rock salt LaP by r2SCAN -> atomic volume 28 Å^3/atom [experiment: volume 27.34 Å³/atom (diffraction)]
Th2Pd6Ge [Fm-3m, #225] by r2SCAN -> atomic volume 19 Å^3/atom
CsW3Te3 [P6_3/m, #176] by r2SCAN+rVV10 -> atomic volume 29 Å^3/atom
KNa2CuAgAuAs2 [P-1, #2] by r2SCAN -> atomic volume 23 Å^3/atom
RhV7S14 [P-3] by r2SCAN -> atomic volume 17 Å^3/atom
Lu6Nb3C8 [P1, #1] by r2SCAN -> atomic volume 14 Å^3/atom
Tl4HfSe4 [P-1, #2] by r2SCAN+rVV10 -> atomic volume 29 Å^3/atom [experiment: volume 28.61 Å³/atom (296 K, diffraction)]
La2AlRhO6 [P21/c] by r2SCAN -> atomic volume 12 Å^3/atom
NbSe3 [P2_1/m, #11] by r2SCAN+rVV10 -> atomic volume 22 Å^3/atom [experiment: volume 21.30 Å³/atom (diffraction)]
Ru9Al7 [Pm-3m, #221] by PBEsol -> atomic volume 13 Å^3/atom
TaWCoTl [I4/mmm, #139] by r2SCAN -> atomic volume 18 Å^3/atom
kesterite Ag2ZnSiS4 by r2SCAN+rVV10 -> atomic volume 20 Å^3/atom